Calculations on SnSe (space group I4/mmm) (on the lattice of PbSe) with HSE12 yield a calculated minimum direct band gap of 1.482 eV and an optical transition energy (median) of 2.944 eV. Experiment gives unstrained SnSe (orthorhombic (GeS-type, Pnma)) a smallest direct gap of 1.07 eV (single crystal, 20 K, photoreflectance). Calculations on Ca$_2$ScTaO$_6$ (space group #225) with GW (G₀W₀@r2SCAN) yield a calculated minimum direct band gap of 5.242 eV. With rev-vdW-DF2, we obtain for Bi$_5$SbS$_4$Te$_5$ (space group #156) a calculated minimum direct band gap of 0.162 eV. With HSE06, we obtain for Rb2PdF3Cl (space group Amm2) (on the lattice of K2PdF3Cl) a calculated minimum direct band gap of 3.470 eV.